DFT results

* MgGa2PbN4 (I-42m, No. 121): DFT-PBEsol mean electron mass 0.08 electron masses
* SnHfO3 (R3m): TASK theoretical smallest direct gap 4.195 eV
* Mg6Ga3SiGe2 (C2, No. 5): DFT-PBEsol volume 19.4 Å³ per atom
* ordered In0.5Ga0.5VAs2 (Amm2, No. 38): MACE-MPA-0 (machine-learned potential) energy of formation 0.02 eV per atom
* LuZnPO (R-3m): MACE-MPA-0+D3(BJ) (machine-learned potential) (remark: without LO-TO splitting) top optical phonon 477 cm⁻¹
* LiZnSbO4 (I-4): PBEsol+U (remark: without LO-TO splitting) top optical phonon 723 cm⁻¹
* cubic perovskite CsMgCl3 (Pm-3m): DFT-r2SCAN energy of formation -2.26 eV per atom
* BeMgZn2S4 (P-42m): PET-OMat-S+D3(BJ) (machine-learned potential) volume 18.6 Å³ per atom
* ilmenite-type NiTiO3, [0001] axis strained uniaxially by -1.5%: r²SCAN+rVV10 (remark: not the ground state) largest spin moment on one atom 1.649 μB, energy relative to the unstrained cell 1.604 meV/atom, uniaxial stress, positive in tension -3.441 GPa [expt.: unstrained NiTiO3 (trigonal, R-3): ordered moment = 2.2 μB (for Ni, 4.2 K)]
* ordered MgAl0.5In1.5Se4 (R-3m, No. 166): DFT-r2SCAN hole mass (harmonic mean over directions) 0.608 m_e, highest zone-centre vibration of the computed cell 290.0 cm⁻¹, energy of mixing from MgAl2Se4 and MgIn2Se4 in the Fd-3m structure 10.56 meV/atom
* Mg2YAs2 (P-3m1, No. 164): DFT (LDA) lowest optical phonon at the zone centre (negative if imaginary) 129.5 cm⁻¹
* LuScAs2O8 (I-4m2, No. 119): DFT (LDA) energy of formation -2.65 eV per atom
* TiF (R-3m, No. 166), under an applied pressure of 1.5 GPa: r²SCAN+D3(BJ) change in volume -2.181 %
* monoclinic Cu2SiS3 (Cc): DFT-PBEsol (remark: doubtful) static permittivity 11.1
* LaAuN (P4/nmm, No. 129): optPBE-vdW density of states within about 0.2 eV of the Fermi level 0.300 states/eV per atom, shear modulus (Hill average) 50.73 GPa, Young's modulus (Hill average) 131.4 GPa, elastic constant C11 177.4 GPa, elastic constant C12 80.84 GPa, elastic constant C13 67.75 GPa
* AuAs3O8 (C2/m, No. 12): DFT-PBEsol lowest optical phonon at the zone centre (negative if imaginary) -84.31 cm⁻¹
* PbTe (P63/mmc, No. 194): rev-vdW-DF2 volume 36.6 Å³ per atom [expt.: PbTe (Fm-3m): volume = 33.60 Å³/atom (diffraction)]
* Li2TlCl3 (Immm): PET-MAD-S 1.6 (machine-learned potential) lowest optical phonon at the zone centre (negative if imaginary) 39.34 cm⁻¹
* Rb4CdP2 (R-3m, No. 166): DFT-PBEsol energy of formation -0.31 eV per atom
* Zr3Ti3Ge2As (P-62m, No. 189), ε_biax = +1% in the (0001) plane: DFT-r2SCAN density of states within about 0.2 eV of the Fermi level 0.359 states/eV per atom, energy relative to the unstrained cell 2.181 meV/atom, mean in-plane stress, positive in tension 2.161 GPa
* SrTiF6 (Fm-3m, No. 225): DFT-r2SCAN (remark: without LO-TO splitting) top optical phonon 645 cm⁻¹
* K3LaBr6 (C2/m): DFT-PBEsol energy of formation -1.96 eV per atom
* Mg2Zn5S7 (R3m, No. 160): DFT-PBEsol theoretical smallest direct gap 2.204 eV
* ScPdCuGe2 (I-4m2): WC volume 16.4 Å³ per atom
* KRhF6 (R-3, No. 148), under an applied pressure of 20 GPa: DFT-HSE06 (remark: doubtful) theoretical band gap 1.69 eV
* Ta3Mn3Ir3Al2Tl (Imm2, No. 44): DFT-r2SCAN volume 14.6 Å³ per atom
* Hf6Nb2CrIn3 (Cmmm, No. 65): HSEsol density of states within about 0.4 eV of the Fermi level 0.560 states/eV per atom, energy of mixing from Hf2CrIn and Hf2NbIn in the P4/mmm structure 20.02 meV/atom
* SmNi2P2 (Fmmm, No. 69), ε_biax = +2% in the (001) plane: HSE03 net moment 0.00 μB per atom
* KLiMgSe2 (I-4m2, No. 119): PET-OMAD-S (machine-learned potential) elastic constant C44 3.68 GPa, Poisson's ratio (Hill average) 0.305
* ordered Ta0.5Nb2.5Si (P-4m2, No. 115): DFT-HSE06 theoretical band gap 0.00 eV
* Au2N2C2SO (Pm), +1% biaxial strain in the (001) plane: rVV10 lowest optical phonon at the zone centre (negative if imaginary) 47.57 cm⁻¹
* InAl2BN4 (P-42m, No. 111), under an applied pressure of 5 GPa: DFT-r2SCAN theoretical smallest direct gap 2.659 eV